First-principles data

Formula, Space group, System, Method, Remark, Result, observed
Mo2Cu3Ag3, Amm2, -, r2SCAN, -, atomic volume 14.9 Å³/atom, -
Zr2GeS5Te, Cm, -, r2SCAN+rVV10, -, atomic volume 24.7 Å³/atom, -
YCuMnGe2, I-4m2, -, PBEsol, -, calculated energy band gap 0.00 eV, -
Rb2PdTe2, Immm, -, r2SCAN, -, "lowest zone-center optical phonon frequency (negative if imaginary) 44.17 cm-1; directionally averaged lattice thermal conductivity κ_L at room temperature 1.493 W/mK; mean phonon thermal conductivity κ_ph at room temperature, excluding phonon-isotope scattering 1.503 W/mK", -
NbW2, Cmme, -, LDA, -, N(E) within ~0.2 eV of E_F 0.497 states/eV per atom, -
WCuNi2, I-4m2, -, MACE-MPA-0 (machine-learned potential), -, stiffness matrix element C44 126.2 GPa; Poisson's ratio ν_H in the Hill approximation 0.330; longitudinal sound speed in the polycrystalline material 5.274 km s⁻¹; transverse acoustic velocity v_T in polycrystalline form 2.659 km s⁻¹; elastic Debye temperature θ_D 385.1 K, -
Ga2AlNAs2, Cm, -, HSE06, -, atomic volume 18.9 Å³/atom, -
Mg3Te2S, Cc, +0.75% isotropic strain within the (001) plane, rSCAN, -, calculated lowest direct band-gap energy E_dir 2.773 eV, -
Sr2Hf3O8, C2/m, -, vdW-DF-cx, doubtful, CBM effective mass 1.37 mₑ, -
Mo3Rh2Pt, P4/mmm, -, r2SCAN+SOC, -, N(E) within ~0.2 eV of E_F 0.558 states/eV per atom, -
ordered Ga0.375Al0.625As0.5Sb0.5, R3m, -, PET-OMAD-S (machine-learned potential), without LO-TO splitting, ω_max(Γ) 354 cm-1, -
hcp Ga, P63/mmc, -, vdW-DF-cx, -, N(E) within ~0.2 eV of E_F 0.382 states/eV per atom; avg. Fermi velocity v_F 15.47 10⁵ m/s, -
Sb2Se3, P-3m1, -, r2SCAN+D3(BJ), -, atomic volume 27.6 Å³/atom, Sb2Se3 (Pnma): volume = 27.09 Å³/atom (diffraction)
Pb3Sc4O9, R-3, -, r2SCAN+rVV10, -, atomic volume 13.7 Å³/atom, -
La3ZnIn2, P4/mmm, +0.75% isotropic strain within the (001) plane, r2SCAN, -, strain perpendicular to the (001) plane -0.890 %, -
ZrSn2Se6, C2/m, -, optB86b-vdW, -, N(E) within ~0.2 eV of E_F 0.206 states/eV per atom, -
CdSi, Cmcm, -, r2SCAN, -, N(E) within ~0.4 eV of E_F 0.309 states/eV per atom, -
ordered Ge0.75Si0.25, P-4m2, P = 4 GPa, LDA, doubtful: the gap is so narrow that the bands may be inverted, CBM effective mass 0.11 mₑ, -
Mn3Ga2Al, Cmmm, -, r2SCAN+rVV10, -, formation energy -0.29 eV/atom, -
MgMn3Se2Te2, P3m1, P = 8 GPa, CHGNet 0.3.0 (machine-learned potential), -, atomic volume 20.6 Å³/atom, -
YPdCdGe2, F222, -, HSE06, -, atomic volume 19.4 Å³/atom, -
Ca3Zn5O8, P3m1, -, PBEsol, -, atomic volume 13.7 Å³/atom, -
Ir2GaAl, P4/mmm, -, LDA, without LO-TO splitting, ω_max(Γ) 378 cm-1, -
Mo2Ru2CN, Imm2, -, LDA, -, N(E) within ~0.2 eV of E_F 0.678 states/eV per atom, -
SnO, Pca2_1, P = 4 GPa, r2SCAN+rVV10, doubtful: the cell's symmetry or starting geometry may have kept it from a lower structure, distance from tin to the furthest atom in its first coordination sphere 2.256 Å; (V − V_0)/V_0 -15.70 %, -
Al5InAs6, P-31m, -2% strain applied along the [1-100] axis, PBEsol, without LO-TO splitting, ω_max(Γ) 323 cm-1, -
La2YScO6, P1, -, PBEsol, -, calculated lowest direct band-gap energy E_dir 4.122 eV, -
Ga4N3As, P3m1, -, PET-MAD-S 1.6 (machine-learned potential), -, lowest zone-center optical phonon frequency (negative if imaginary) 66.51 cm-1, -
Ga2Te3, Imm2, -, mTASK, -, calculated lowest direct band-gap energy E_dir 1.343 eV, -
Sc3Sb2Se, Immm, -, PBEsol, without LO-TO splitting, ω_max(Γ) 250 cm-1, -
delafossite CuAlO2, R-3m, +3% isotropic strain within the (10-10) plane, LDA, -, strain energy 26.15 meV atom⁻¹; avg. in-plane stress (+ = tension) 13.78 GPa, -
ordered YSc0.5In0.5N2, Cmmm, -, r2SCAN, without LO-TO splitting, ω_max(Γ) 630 cm-1, -